DFT results

| Compound | Space group | Case | experiment | Functional | Result |
|---|---|---|---|---|---|
| fcc ScH2 | - | (110) surface, 5.0 Å slab | - | PET-OMAD-S (machine-learned potential) | surface energy 1.4 J m⁻² |
| orthorhombic-I HfO2 | Pbca | - | volume = 11.04 Å³/atom (diffraction) | MACE-MPA-0 (machine-learned potential) | atomic volume 12 A^3/atom |